Computed values

Q: What does r²SCAN give for cubic antiperovskite PbCa3N?
A: The net moment is 0.09 μB per atom.

Q: What does DD-r2SCANH with spin-orbit coupling give for Li2KPSe4 (space group I-42m, tetragonal)?
A: The excess of the least direct gap over the band gap by DD-r2SCANH is 0.00 eV.

Q: What does r²SCAN give for PdNbB (space group Cmcm, orthorhombic)?
A: The energy of formation is -0.66 eV per atom.

Q: What does DD-RSH-CAM with spin-orbit coupling give for GeAs2Se4 (space group R-3m, rhombohedral)?
A: The calculated excess of the least direct gap over the band gap by DD-RSH-CAM is 0.09 eV.

Q: What does r²SCAN give for CaNiC (space group P42/mmc)?
A: The energy of formation is -0.04 eV per atom.

Task: estimate the derived from HSE06, and from the study of doping limits (r2SCAN, against HSE06's band edges) result for spinel Sc2MgTe4.
Answer: span between the two doping limits 1.79 eV

Task: estimate the r2SCAN, harmonic result for Ag2ZrSe3 (space group C2/m).
Answer: lowest optical phonon at Γ (negative if imaginary) by r2SCAN -16 cm⁻¹, highest phonon at Γ without the LO shift by r2SCAN 252 cm⁻¹, lowest phonon among the waves that double the cell (negative if imaginary) by r2SCAN -17 cm⁻¹, most imaginary phonon (negative, or 0 if there is none) by r2SCAN -17 cm⁻¹ and top of the phonon spectrum by r2SCAN 266 cm⁻¹

Q: What does G0W0 with spin-orbit coupling give for In8Zn8SbP7S8 (space group P1, triclinic)?
A: The calculated band gap is 1.46 eV.

Task: estimate the r²SCAN result for a neutral oxygen-site vacancy in CCTO (Ti4Cu3CaO12).
Answer: change of the net moment by a vacancy 0.64 μB

Task: estimate the r²SCAN result for the (112) surface plane of D022 Al3Ti.
Answer: adsorption energy of H by r2SCAN -0.60 eV

Task: estimate the r2SCAN+U result for the (10-14) surface plane of NiGeB2O6 (space group R-3, rhombohedral).
Answer: adsorption energy of H on an anion 0.42 eV

Q: What does r²SCAN give for the (010) surface plane of OsSi15C16 (space group Cm, monoclinic)?
A: The surface energy is 2.58 J/m².

Q: What does r²SCAN give for SrSc4Pt5 (space group P4/mmm)?
A: The volume is 18.9 Å³ per atom.

Task: estimate the r²SCAN result for SrLiN (space group P42/mmc, tetragonal).
Answer: volume 18.0 Å³ per atom

Q: What does RPBE give for the (100) surface of BiPdSe (space group P213)?
A: The adsorption energy of H by RPBE is 0.22 eV.

Task: estimate the r2SCANh result for Ti12Sn3SiO32 (space group C2).
Answer: net moment 0.00 μB per atom

Q: What does r²SCAN give for NaSr3Be3B3O9F4 (space group R3m, rhombohedral)?
A: The net moment is 0.00 μB per atom.

Task: estimate the r2SCAN+rVV10 result for A15 IrV3 (space group Pm-3n, cubic).
Answer: volume 13.3 Å³ per atom
In the lab, IrV3 (Pm-3n) shows a volume of 13.70 Å³/atom (diffraction).

Q: What does r2SCAN+U give for ordered NbW0.125Mo0.875O4 (space group Fmm2, orthorhombic)?
A: The density is 6.11 g/cm³, the energy above competing phases is 18 meV/atom and the states at Fermi level is 0.12 per eV per atom.

Task: estimate the r²SCAN result for AlNi4Ce (space group Cmmm, orthorhombic).
Answer: energy of formation -0.46 eV per atom

Task: estimate the r2SCAN+rVV10 result for the (100) surface plane of In3PdMg (space group P21/c, monoclinic).
Answer: surface energy 0.76 J/m²

Task: estimate the LDA result for Ta3YN6 (space group P21/m, monoclinic).
Answer: calculated least direct gap 0.43 eV

Task: estimate the r²SCAN result for B33 ZrNi (space group Cmcm).
Answer: elongation of the equilibrium shape 1.11, flatness of the equilibrium shape 1.003, share of the equilibrium shape on its main form of face 45 %, mean surface energy of the equilibrium shape 1.87 J/m², formation energy of a 5 nm particle -0.206 eV per atom and sphericity of the equilibrium shape 0.93

Task: estimate the r²SCAN result for dhcp La.
Answer: net moment 0.00 μB per atom

Q: What does r²SCAN give for the (312) surface plane of Ir4Ni (space group I4/m, tetragonal)?
A: The work function is 4.80 eV.

Q: What does r2SCAN+U give for the (103) surface plane of Ni4Zn3Mg24SrO32 (space group I4/mmm, tetragonal) (remark: perhaps lowered by a distortion)?
A: The surface energy is 1.36 J/m².

Q: What does HSEsol give for SnBe7Mg8Te16 (space group I-4, tetragonal)?
A: The calculated band gap is 1.08 eV.

Task: estimate the r²SCAN result for GdLaO2 (space group R-3m, rhombohedral).
Answer: shear modulus 80 GPa and Young's modulus 196 GPa

Task: estimate the r²SCAN result for FeMnCaGe2 (space group I-4m2, tetragonal).
Answer: surface energy of the lowest termination of the easiest face 0.69 J/m² and work function of the lowest termination of the easiest face 2.15 eV

Q: What does r2SCAN+U give for WTiCa2O6 (space group P21/c, monoclinic)?
A: The largest atomic moment is 0.85 μB, the magnetisation is 0.00 T and the lead of parallel spins over the best other order is -14 meV per magnetic atom.

Q: What does r2SCAN+rVV10 give for Mn13Ge2 (space group P-1, triclinic)?
A: The bulk modulus is 79 GPa.

Task: estimate the the study of a defect (r2SCAN, against HSE06's band edges, with one trapped carrier's self-interaction removed) result for Mg on Sc's site in Sc2S3 (space group Fddd).
Answer: dopant's formation energy in mid-gap 0.62 eV